Mn6GaSn (space group P-6m2), +1.6% uniaxial strain along [0001] | DFT-PBEsol | volume: 12.5 Å³/atom
W3S5Te, two-dimensional (2D) nanosheet, +1.5% biaxial strain in its plane | DFT-HSE06 (remark: doubtful) | CBM depth below vacuum: 3.36 eV
ordered Hf0.5Zr0.5N (space group P4/mmm) | SevenNet-0 (machine-learned potential) (remark: without LO-TO splitting) | highest Γ-point phonon frequency: 370 cm^-1
Co2ZrSi2 (space group I4/mmm), +1.5% biaxial strain in the (001) plane | DFT-PBEsol | volume: 13.4 Å³/atom
β-Ti3Au (space group Pm-3n) | PET-OMat-S (machine-learned potential) | volume: 16.7 Å³/atom [expt.: volume 16.54 Å³/atom (diffraction)]
tetrataenite (NiFe) | DFT (LDA) | volume: 10.3 Å³/atom [expt.: volume 11.49 Å³/atom (diffraction)]
Ti5CN4 (space group I4/m), +0.8% biaxial strain in the (001) plane | DFT-r2SCAN | length of lattice vector a: 6.793 Å | unit-cell parameter c: 4.232 Å | D_calc: 5.228 g/cm³ | ⟨dNN⟩: 2.115 Å | shortest Ti nearest-neighbour distance: 2.113 Å | maximum first-shell bond length around titanium: 2.185 Å
AgCoO2 (space group P4/mmm), at 8 GPa | DFT-PBE (remark: not the ground state) | dilatation ΔV/V: -5.934 %
Na4FeO3 (space group Cc), spins alternating (001) planes | WC | theoretical E_gap: 1.20 eV
TiSi2O6 (space group C2), -2.4% biaxial strain in the (001) plane | PET-MAD-S 1.6 (machine-learned potential) | volume: 13.8 Å³/atom
Ni3Cu3Sn2 (space group Amm2), +1.2% biaxial strain in the (100) plane | MACE-MPA-0 (machine-learned potential) | volume: 13.8 Å³/atom
ordered Zr0.5Ti0.5O2 (space group I-4m2), -2% biaxial strain in the (001) plane | rigid-ion Morse (force field) | softest optical mode frequency at q = 0 (negative if unstable): 222.1 cm^-1